First-principles data

| Crystal | Symmetry | Case | Theory | Remark | Result | lab value |
|---|---|---|---|---|---|---|
| boron nitride | - | two-dimensional structure | GGA-PBEsol | - | ionisation energy 5.90 eV | - |
| YLuAl₂O₆ | I4̄2m | - | r²SCAN | - | ΔE_f -3.56 eV per atom | - |
| gamma′-tetracobalt nitride | - | - | PET-OMat-S (machine-learned potential) | - | cell volume per atom 10.3 A^3/atom | - |
| NbW₂ | I4/mmm | -1.6% biaxial strain parallel to (001) | GGA-PBE | - | strain along the (001) plane normal 1.325 % | - |
| 2H β-gallium selenide | - | - | DFT-LDA | - | cell volume per atom 23.9 A^3/atom | volume 24.13 Å³/atom (diffraction) |
| zircon-type yttrium phosphate | - | - | PBE0+D3(BJ)-ATM | - | theoretical direct gap E_g,dir 8.537 eV | optical gap 8.55 eV (powder, 7 K, exciton peak in VUV luminescence excitation spectrum) |
| Li2TaNbO6 | R3 | R3 order with 77% unlike pairs | r²SCAN | doubtful: it includes the strain energy of another functional's geometry | ΔE_f -2.86 eV per atom | - |
| sarcopside-type Ni3P2O8 | P21/c | +2% uniaxial strain along [010] | PET-OMat-S (machine-learned potential) | - | cell volume per atom 11.1 A^3/atom | unstrained Ni3P2O8 (P21/c): volume 10.65 Å³/atom (diffraction) |
| SnGeTe₂ | P4/mmm | +3% biaxial strain parallel to (001) | vdW-DF2 | - | cell volume per atom 36.8 A^3/atom | - |
| Ni₄SiHf₃ | Pm | - | PET-OMat-S (machine-learned potential) | - | ΔE_f -0.49 eV per atom | - |
| Cr₂WMoN₄ | Cm | - | PET-OMat-S (machine-learned potential) | - | lowest zone-centre optic mode frequency (negative when imaginary) 126.9 1/cm | - |
| manganese phosphorus trisulfide | C2/m | -1.5% biaxial strain parallel to (001) | rev-vdW-DF2 | - | net spin moment 0.00 μ_B/atom | - |